DFT results

Crystal	Space group	Method	Result	measured
monoclinic Mg1 Ru2 Te5	P2_1	r2SCAN+rVV10	net magnetization 0.00 μB/atom	-
AlV2O4	I-4m2	HSE06	mean atomic volume 10.0 A^3/atom	AlV2O4 (Fd-3m): volume = 9.82 Å³/atom (diffraction)